Computed values

| crystal | symmetry | method | remark | formation energy [eV per atom] | observed |
|---|---|---|---|---|---|
| trigonal Co3Pt4Sn4 | P3m1 | DFT-PBEsol | - | -0.2 | - |
| rhombohedral PbMgS2 | R-3m | DFT-PBEsol | - | -1.0 | - |
| orthorhombic KLaHf2O6 | Pmm2 | vdW-DF-cx | doubtful: it includes the strain energy of another functional's geometry | -3.6 | - |
| Pt3IrAl4 | R3 | LAK | doubtful: it includes the strain energy of another functional's geometry | -1.0 | - |
| monoclinic Pb2Si3 | C2/m | PET-OMat-S (machine-learned potential) | - | 0.3 | - |
| monoclinic NaSi | C2/c | vdW-DF-cx | - | 0.0 | - |
| trigonal ZrNbS3Te | P3m1 | SCAN | doubtful: it includes the strain energy of another functional's geometry | -1.1 | - |
| monoclinic AuCu5Sn6 | C2/m | DFT-PBEsol | - | -0.1 | - |
| triclinic Li3ScAs2Mo2O14 | P-1 | DFT-PBE | - | -2.0 | - |
| HfZrI8 | P2 | PET-MAD-S 1.6+D3(BJ) (machine-learned potential) | - | -1.4 | - |
| fluorite CdF2 | - | SevenNet-0 (machine-learned potential) | - | -2.2 | formation enthalpy -700 kJ/mol (298 K, thermochemical tables) |
| monoclinic Al3PAs2 | Cc | WC | - | -0.5 | - |
| rhombohedral LiAsO3 | R3m | SevenNet-l3i5+D3(BJ) (machine-learned potential) | doubtful: it relaxed to a cell whose proportions differ from the given one's by over 8% | -1.3 | - |
| orthorhombic Pb2SnTiO6 | Pmm2 | DFT-PBE | doubtful: it includes the strain energy of another functional's geometry | -1.8 | - |
| trigonal AlPAs2 | P-3m1 | DFT (r2SCAN) | doubtful: it includes the strain energy of another functional's geometry | 0.0 | - |
| tetragonal CsBaClBr2 | P4/mmm | MACE-MPA-0+D3(BJ) (machine-learned potential) | - | -2.3 | - |